First-principles data

Crystal	Symmetry	Case	Theory	Remark	Result	observed
CoNiCd₂Sb₈	P1̄	-	WC	-	formation energy 0.1 eV/atom	-
α-lithium aluminium oxide	R3̄m	neutral Al antisite on the Li site, 64-atom simulation cell, with respect to the elemental phases	AM05	doubtful: it includes the strain energy of another functional's geometry	formation energy 6.3 eV	-
Sn3S2Se	P-3m1	neutral Sn-on-S antisite, 24-atom cell, from the pure elements	DFT-PBEsol	doubtful	formation energy 2.0 eV	-
ε-tantalum(III) nitride(101̄0) slab	P6̄2m	7.5 Å slab	PET-MAD-S 1.6 (machine-learned potential)	-	surface energy 2.9 J/m2	-
ordered Ga₀.₅Al₀.₅P	Pmc2₁	Ge-for-P substitution (site 1 of 2), 1 out of 16	PBEsol+D3	doubtful: it includes the strain energy of another functional's geometry	substitution energy 2.0 eV	-
RuIrCo	P3m1	-	DFT (LDA)	-	density of states within about 0.4 eV of the Fermi level 1.286 states/eV per atom; spin polarisation near the Fermi level -3.26 %; largest spin moment on one atom 0.919 μB	-
AlIr	R-3m	-	DFT (r2SCAN)	-	density of states within about 0.2 eV of the Fermi level 0.469 states/eV per atom; mean Fermi velocity 7.625 10⁵ m/s	-
beta-GaAlO₃(100) slab	-	17.5 Å slab	DFT-PBEsol	-	calculated band gap 3.1 eV	GaAlO3 (alloy, R-3c): band gap = 6.45 eV (film, XPS energy-loss onset)
Sc₄O₃Se₂S(100) slab	C2	17.5 Å slab	DFT (LDA)	doubtful: it includes the strain energy of another functional's geometry	surface energy 0.0 J/m2	-
beta-indium(II) selenide	-	P-for-Se substitution, 1 out of 16	DFT (LDA)	doubtful: the moment doesn't fit the electron count, so bands are partly filled on this k-mesh	calculated gap between filled and empty levels 0.000 eV	-
orthorhombic platinum monosilicide	-	Co-for-Pt substitution, 1 out of 16	SCAN	-	density of states within about 0.4 eV of the Fermi level 0.252 states/eV per atom	-
MoSeTe	R3m	-	PBE+D3(BJ)	-	static dielectric constant 18	-
M'-yttrium orthotantalate	P2/c	H-for-O substitution (3-fold site), 1 out of 16	DFT (r2SCAN)	-	net spin moment of the cell 1 μB; largest spin moment on one atom 0.614 μB	-
BaSrTi₂Te₆	P6̄m2	-	DFT-PBE	doubtful: the cell and its end members may not have kept one structure	energy of mixing from BaTiTe3 and SrTiTe3 in the P63/mmc structure 1.235 meV/atom	-
TiSb2	I4/mcm	Zr substituting for Ti, 1 in 8	WC	doubtful: it includes the strain energy of another functional's geometry	substitution energy -0.3 eV	-
Mg2SnGeO6	R3	neutral Ge interstitial, 40-atom cell	HSEsol	-	calculated widest gap near the Fermi level 2.796 eV; calculated gap between filled and empty levels 2.796 eV	-